tetragonal InGa$_4$P$_2$As$_3$ (I-4m2, No. 119); r2SCAN; volume per atom 22.8 Å³/atom
orthorhombic Hf$_2$TiVTa$_4$Ge$_4$ (Amm2, No. 38); HSE06; volume per atom 17.4 Å³/atom
orthorhombic Y$_6$AsPSb$_4$ (Cmmm, No. 65); CHGNet 0.3.0 (machine-learned potential); volume per atom 28.1 Å³/atom
RuP3 (P-1); r2SCAN; volume per atom 15.3 Å³/atom
B5P2AsBiSb (P1); HSE06; volume per atom 14.5 Å³/atom
Zr3Ti3GaSb2 (P-62m); rSCAN (remark: doubtful: the cell isn't fully relaxed); volume per atom 19.9 Å³/atom
Ga2GeSe (I-42d); PBEsol; volume per atom 23.9 Å³/atom
tetragonal SrRu$_2$GeAs (I4mm, No. 107); r2SCAN+rVV10; volume per atom 18.9 Å³/atom
orthorhombic LaZn$_3$Si (Fmm2, No. 42); WC; volume per atom 18.1 Å³/atom
tetragonal Zr$_8$Ga$_2$BC (P422, No. 89); r2SCAN; volume per atom 18.1 Å³/atom
ZnSnO3 (C2); r2SCAN; volume per atom 16.7 Å³/atom
tetragonal FeAlGe (P4/nmm, No. 129); PET-OMat-S (machine-learned potential); volume per atom 14.4 Å³/atom
Sr6Ca6SnSi5 (P-6); r2SCAN; volume per atom 31.2 Å³/atom
cubic AgS$_2$ (Pa-3, No. 205); PBEsol; volume per atom 18.9 Å³/atom
orthorhombic Sc$_8$In$_2$AlGa (Imm2, No. 44); PBEsol; volume per atom 21.3 Å³/atom
monoclinic Ta$_4$Pt$_4$Si$_3$Ge (Pm, No. 6); r2SCAN; volume per atom 15.3 Å³/atom
monoclinic MgSnP$_2$O$_8$ (C2/m, No. 12); r2SCAN; volume per atom 11.3 Å³/atom
monoclinic Ca$_2$AlF$_8$ (C2/m, No. 12); r2SCAN; volume per atom 12.6 Å³/atom
monoclinic BaEu$_2$Cu$_6$Al$_3$ (C2/m, No. 12); r2SCAN; volume per atom 21.0 Å³/atom
cubic PbSe$_2$ (Pa-3, No. 205); PBEsol; volume per atom 30.4 Å³/atom
cubic Nb$_3$CoC$_4$ (Pm-3m, No. 221); HSE06; volume per atom 10.6 Å³/atom
tetragonal CaPtAl (P4/nmm, No. 129); MACE-MPA-0 (machine-learned potential); volume per atom 21.3 Å³/atom; vs experiment: CaPtAl (Pnma): volume 19.82 Å³/atom (293 K, diffraction)
cubic RhPSe (P2$_1$3, No. 198); BEEF-vdW; volume per atom 17.0 Å³/atom
cubic ordered W$_{0.25}$Mo$_{0.75}$ (Fm-3m, No. 225); EAM (force field); volume per atom 15.8 Å³/atom